LDA run on V2CrMn(110) surface (#225), film thickness 8.1 Å finished: density of states within about 0.2 eV of the Fermi level = 1.062 states/eV per atom
HSE06 run on Ga6Al2N5P3 (#6) finished: calculated widest gap near the Fermi level = 0.926 eV, calculated gap between filled and empty levels = 0.926 eV
SOGGA run on ZrIr4Sn6(001) surface (#121), film thickness 4.8 Å finished: calculated band gap = 0.00 eV
evGW0@r2SCAN run on MgTe (#166) finished: calculated smallest direct gap = 3.738 eV; vs experiment: MgTe (F-43m): band gap = 3.5 eV (quoted in the Experimental column of Table 1)